[DFT (LDA)] Rb2TaCl6 in #225: calculated energy gap = 0.00 eV
[hybrid DFT (HSE06)] Pt2B in #194, (0001) plane strained biaxially by +1.5%: density of states within about 0.2 eV of the Fermi energy = 0.457 states/eV per atom, strain energy = 5.481 meV atom⁻¹, average of the two in-plane principal stresses (tension taken as positive) = 4.750 GPa
[DFT-PBEsol] RbLuSe2 in #166: E_f = -1.68 eV/atom
[DFT (r2SCAN)] TlO3Cl in #160: average volume per atom = 16.9 Å3/atom
[AM05] CoRh in #38 (remark: doubtful: it includes the strain energy of another functional's geometry): E_f = 0.07 eV/atom
[hybrid DFT (HSE06)] Nb2Se5 in C2/c: average volume per atom = 25.1 Å3/atom
[vdW-DF-cx] MgScAu2Si2 in #187 (remark: without LO-TO splitting): ω_max(Γ) = 345 cm-1
[WC] K2PdH6 in Fm-3m, on the lattice of Rb2PdH6: calculated energy gap = 3.60 eV
[r²SCAN0] wurtzite MgTe: calculated lowest direct bandgap = 4.341 eV; vs experiment: band gap = 3.49 eV (β, wurtzite, direct)
[DFT (r2SCAN)] Ta2NbB4 in #71: average volume per atom = 10.4 Å3/atom
[MS-B86bl] BaSi in #63 (remark: doubtful): mean magnitude of the group velocity on the Fermi surface = 2.939 10⁵ m/s
[PET-OMat-S+D3(BJ) (machine-learned potential)] Ba3Se2Te in P-3m1: average volume per atom = 38.2 Å3/atom
[EAM (force field)] B19 TiAu martensite, (100) plane strained biaxially by -3%: softest optical mode frequency at q = 0 (negative if unstable) = 50.83 cm-1
[DFT (r2SCAN)] MoPd3 in #194 (remark: doubtful): D_calc = 11.59 g/cm³
[DFT (r2SCAN)] RbK3Zn2As2H2 in #6, -3.6% strain along [001], no Poisson relaxation (remark: without LO-TO splitting): ω_max(Γ) = 1319 cm-1
[evGW0@PBEsol] In2GaAlP4 in #8, (100) plane strained biaxially by -3.6%: calculated lowest direct bandgap = 1.748 eV
[DFT-PBEsol] V2WTa2 in R-3m, on the lattice of V2WMo2: density of states within about 0.2 eV of the Fermi energy = 1.147 states/eV per atom, ħω_p (directional average) = 7.287 eV, basal-plane Drude plasma energy ħω_p = 7.150 eV, intraband plasma frequency ω_p (E ∥ c) = 7.555 eV, mean ρ_0 × λ over crystal directions = 5.003 10⁻¹⁶ Ω m², in-plane ρ_0 × λ (⊥ c) = 5.039 10⁻¹⁶ Ω m²
[DFT (r2SCAN)] Sr5Se4Te in #71, +1.2% [001] uniaxial strain: calculated lowest direct bandgap = 2.528 eV
[DFT (r2SCAN)] Os2O5 in #12: average volume per atom = 12.9 Å3/atom
[PET-MAD-S 1.6 (machine-learned potential)] SnSi3CGe3 in Pmm2: softest optical mode frequency at q = 0 (negative if unstable) = 98.79 cm-1
[hybrid DFT (HSE06)] ZrV2O4 in #74, constrained to the TiV2O4 lattice: softest optical mode frequency at q = 0 (negative if unstable) = 109.6 cm-1
[DFT (r2SCAN)] Hg2Ge2P3Bi in C2: bulk modulus = 61 GPa
[M08-SO] chalcopyrite CuAlS2 in #122, at 8 GPa: calculated lowest direct bandgap = 5.322 eV; vs experiment: CuAlS2 (I-42d): band gap = 3.55 eV (as the free exciton's energy, at 10 or 77 K, by photoluminescence, on a single crystal)
[DFT (r2SCAN)] NbSi2 in Cmcm, +2.4% biaxial strain in the (001) plane, other dimensions held: avg. NN distance r_NN = 2.549 Å, shortest Nb–neighbor distance in the first coordination shell = 2.670 Å, distance from niobium to the furthest atom in its first coordination sphere = 3.060 Å